Computed values

Formula & Symmetry & Case & Functional & Remark & Result & lab value \\
\hline
orthorhombic zirconium orthogermanate & No. 31 & substitutional tantalum impurity at the zirconium site (Ta_Zr), substituted fraction x = 1/4 & r²SCAN & - & lattice constant a 3.072 Å; lattice constant b 9.340 Å; lattice constant c 4.626 Å; mean distance from the doped site to its 6 nearest neighbours 2.008 Å; change in volume per atom -0.439 % & - \\
3R-niobium(IV) selenide & - & nanosheet, 1 layer thick & PBE+D3(BJ) & - & mean distance to the nearest neighbour 2.602 Å; height between the outermost atoms 3.370 Å; lattice constant a 3.433 Å & - \\
MoWS4 & P-6m2 & Cr substituting for W, under +1.6% of biaxial strain in the (0001) plane, 1 in 4 & rev-vdW-DF2 & doubtful & lattice constant a 3.219 Å; lattice constant c 12.22 Å; mean distance from the doped site to its 6 nearest neighbours 2.354 Å; change in volume per atom -0.564 % & - \\
orthorhombic Ag3Au3In2 & No. 25 & - & PET-OMat-S (machine-learned potential) & doubtful: it relaxed to a cell whose proportions differ from the given one's by over 8% & shear modulus (Hill average) 14.89 GPa; Young's modulus (Hill average) 42.02 GPa; highest zone-centre vibration of the computed cell 166.1 cm⁻¹; Poisson's ratio (Hill average) 0.411; longitudinal speed of sound in a polycrystal 2.857 km/s; transverse speed of sound in a polycrystal 1.110 km/s & - \\
TiO2 & P6222 & (11-20) surface, 12.4 Å film & PBEsol & - & ionization energy 7.32 eV & TiO2 (anatase, I41/amd): ionisation energy = 7.3 eV (valence band maximum relative to vacuum) \\
tetragonal Sr2TiNbO6 & No. 87 & - & PBE & - & density of states within about 0.4 eV of the Fermi level 0.224 states/eV per atom & - \\
rhombohedral Sb2SeTe2 & No. 166 & nanosheet, 3L & PBE+D3(BJ) & doubtful & electron affinity 4.16 eV & - \\
B1 lead monoselenide & - & - & r²SCAN & doubtful: it includes the strain energy of another functional's geometry & formation energy -0.68 eV/atom & formation enthalpy = -100 kJ/mol (cubic, 298 K) \\
orthorhombic ordered SnS0.5Se0.5 & No. 31 & neutral sulfur-on-selenium antisite (S_Se), 32-atom host supercell & HSEsol & - & calculated widest gap near the Fermi level 1.194 eV; calculated gap between filled and empty levels 1.194 eV & - \\
4H-stannic sulfide & - & nanosheet, 4L & PBEsol+D3(BJ) & - & calculated band gap 1.14 eV & bulk SnS2 (4-layer polytype, P63mc): band gap = 2.22 eV (optical absorption) \\
trigonal ordered AlP0.5Sb0.5(11-20) & No. 156 & 18.4 Å thick & r²SCAN & - & calculated band gap 1.01 eV & - \\
tetragonal tungsten silicide(100) & - & 4.8 Å thick & optB88-vdW & doubtful: it includes the strain energy of another functional's geometry & surface energy 2.73 J/m2 & - \\
monoclinic Al5Ga3Te3Se3S2 & No. 6 & - & PBE+D3(BJ) & - & calculated band gap 0.89 eV & - \\
rhombohedral ordered Mg0.4Zn0.6O & No. 160 & neutral zinc vacancy (V_Zn) (site 2 of 3), 30-atom host supercell & PW91 & - & net spin moment of the cell 1.998 μB; largest spin moment on one atom 0.418 μB & - \\
monoclinic Y2LuScTa4O16 & No. 5 & - & LDA & - & density 8.361 g/cm³; mean distance to the nearest neighbour 1.952 Å; lattice constant a 7.531 Å; lattice constant b 10.65 Å; lattice constant c 6.825 Å; β of the conventional cell 92.32 ° & - \\
hexagonal hafnium(IV) sulfide & No. 186 & nanosheet, 1 layer thick & PET-OMAD-S+D3(BJ) (machine-learned potential) & - & formation energy -1.57 eV/atom & - \\
eta2-AlCu(100) & No. 12 & 6.0 Å thick & r²SCAN & - & surface energy 1.58 J/m2 & - \\
KC & Immm & (100) surface, 4.7 Å film & PBEsol & - & ionization energy 3.63 eV & - \\
orthorhombic BiCrS2Br2 & No. 25 & nanosheet, 1 layer thick & LDA & doubtful: it includes the strain energy of another functional's geometry & formation energy -0.66 eV/atom & - \\
NaCl-type sodium hydride(001) & - & 16.8 Å thick & PET-MAD-S 1.6+D3(BJ) (machine-learned potential) & - & surface energy 0.41 J/m2 & - \\
tellurium & - & slab cut parallel to the (001) plane, with a thickness of about 10 Å & PBE+SOC & doubtful & density of states within about 0.2 eV of the Fermi level 0.653 states/eV per atom & - \\
trigonal ordered InAs0.5Sb0.5(11-20) & No. 156 & 4.5 Å thick & PBE & - & mean distance to the nearest neighbour 2.677 Å; distance between the film's outermost nuclei 3.115 Å; shortest distance between two atoms 2.627 Å & - \\
orthorhombic Mo9B5P & No. 65 & closely spaced dopants & LDA & doubtful: it includes the strain energy of another functional's geometry & interaction energy of the pair (negative for attraction) 0.019 eV & - \\
monoclinic IrPt3Si4 & No. 6 & - & PBE & - & lattice constant a 5.542 Å; lattice constant b 3.619 Å; lattice constant c 6.020 Å & - \\
rhombohedral NaLiTaNbO6 & No. 146 & - & PBE & - & hole mass (harmonic mean over directions) 2.610 m_e; energy of mixing from NaLiNb2O6 and NaLiTa2O6 in the R3 structure 2.164 meV/atom & - \\
SnSb2S2Te2 & R3m & - & HSE06 & doubtful: the k-points may have missed a band edge, or a crossing of bands & calculated smallest direct gap 0.172 eV & - \\
zinc-blende gallium monophosphide & - & - & rSCAN & - & calculated smallest direct gap 2.461 eV & smallest direct gap = 2.76 eV (E0 transition) \\
monoclinic MgSnO2(010) & No. 11 & 3.5 Å thick & r²SCAN & doubtful: it includes the strain energy of another functional's geometry & surface energy 0.85 J/m2 & - \\
monoclinic ordered In0.5Ga0.5Se & No. 8 & nanosheet, 2L & PBE0@PBE & doubtful & electron affinity 3.87 eV & - \\
monoclinic NiPt3Si4 & No. 6 & - & PBEsol & - & volume 14.1 Å³/atom & - \\
monoclinic ordered W0.5Mo0.5Te2 & No. 8 & - & HSE06 & - & calculated widest gap near the Fermi level 1.438 eV; calculated gap between filled and empty levels 1.438 eV & - \\
rhombohedral Al5PAs3Sb & No. 160 & - & PBEsol & - & calculated widest gap near the Fermi level 0.385 eV; calculated gap between filled and empty levels 0.385 eV & - \\